First-principles data

1. ZrTi2N3 [P-3m1], (10-10) surface, 5.3 Å film: WC WF 4.07 eV
2. rhombohedral KTiPBr(11-20) [No. 160], 7.5 Å thick: GGA-PBEsol (remark: doubtful: the cells may differ in a second way, such as a distortion that only some of them made, so their differences needn't come from the stated change) ionization potential 2.53 eV
3. orthorhombic Zr3SiO8 [No. 65], Bi_Zr (site 2 of 2), 1 out of 6: GGA-PBEsol (remark: doubtful) total magnetic moment per cell 0.333 μB, highest spin magnetic moment among all atomic sites 0.063 μB
4. monoclinic Cd5STe4 [No. 8]: Stillinger-Weber (force field) cell volume per atom 32.0 Å³/atom
5. monoclinic MnFe2Co2(001) [No. 12], 4.4 Å thick: GGA-PBEsol average nearest-neighbor distance 2.332 Å, vertical distance between the film's topmost and bottommost nuclei 3.287 Å, shortest interatomic distance d_min 2.307 Å
6. tetragonal YPtGa3 [No. 119]: GGA-PBEsol cell volume per atom 17.8 Å³/atom
7. trigonal Mo2SSe3 [No. 156], Li_i^{×}, 24-atom supercell, referenced to the pure elements: GGA-PBEsol (remark: doubtful: it includes the strain energy of another functional's geometry) E_form -0.48 eV
8. L12 TaIr3 [Pm-3m]: WC average DOS within approximately ±0.2 eV of the Fermi level 0.377 states/eV per atom, Fermi-surface average of v_F 5.904 10⁵ m/s
9. trigonal LiFeSSe [No. 156]: SevenNet-0 (machine-learned potential) cell volume per atom 21.2 Å³/atom
10. tetragonal MnNiAl2(110) [No. 123], 4.0 Å thick: r2SCAN meta-GGA surface formation energy 1.71 J/m^2
11. rhombohedral MoS2, 2D form, number of layers: 2: rSCAN (remark: doubtful) electron affinity (EA) 4.29 eV [lab value: MoS2 (P63/mmc): electron affinity 4 eV]
12. tetragonal CsTlClI(110) [No. 99], 6.8 Å thick: r2SCAN meta-GGA average nearest-neighbor distance 3.117 Å, vertical distance between the film's topmost and bottommost nuclei 3.499 Å, shortest interatomic distance d_min 2.886 Å
13. orthorhombic Mg3ZnF8 [No. 71]: GGA-PBEsol average ε_∞ 2.125, direction-averaged n(0) 1.458
14. tetragonal Nb2Co2SnPb [No. 115]: GGA-PBE (remark: doubtful: it includes the strain energy of another functional's geometry) NbCoSn–NbCoPb mixing energy (F-43m endmembers as reference) 1.372 meV/atom
15. monoclinic Mn2V2O7 [No. 12]: PET-OMat-S (machine-learned potential) cell volume per atom 13.3 Å³/atom [lab value: volume 12.85 Å³/atom (diffraction)]
16. Fe2SeTe [P4mm], sheet, 2 layers: rev-vdW-DF2 magnetization M 0.89 μB/atom
17. CoFe7N2 [P4/mmm]: GGA-PBE magnetization M 1.87 μB/atom
18. monoclinic GeSiO4 [No. 14], Va_Si^{×}, 36-atom supercell, referenced to the pure elements: PET-OMat-S (machine-learned potential) E_form 13.76 eV
19. orthorhombic MoSeTe [No. 62], 2D form, 1-layer: HSE06 hybrid DFT ionization potential 5.37 eV
20. cubic Mo [No. 229], Fe_Mo, doped with 12.5% iron: r2SCAN meta-GGA average DOS within approximately ±0.4 eV of the Fermi level 0.659 states/eV per atom, spin polarisation in the vicinity of the Fermi level 8.45 %, total magnetic moment per cell 2.355 μB, highest spin magnetic moment among all atomic sites 2.739 μB
21. vacancy-ordered double perovskite Rb2TeBr6, Cs_Rb, 1 out of 8: PET-MAD-S 1.6 (machine-learned potential) substitutional energy -0.26 eV
22. MgSn2Br6 [P-31m]: MACE-MPA-0 (machine-learned potential) (remark: without LO-TO splitting) maximum zone-center phonon frequency (no LO-TO splitting) 157 cm⁻¹
23. LaAgSb2 [P4/nmm], (100) surface, 8.8 Å film: GGA-PBEsol surface formation energy 0.98 J/m^2
24. trigonal Ti2InN3(10-10) [No. 164], 10.6 Å thick: GGA-PBEsol WF 3.74 eV